Benchmark for V2CSn MAX phase

Lattice constant c
- calculated, GGA-PBEsol: 12.88 Å
- calculated, r²SCAN: 12.83 Å
- measured: 13.444 Å

Lattice constant a
- calculated, r²SCAN: 3.116 Å
- calculated, GGA-PBEsol: 3.067 Å
- measured: 2.979 Å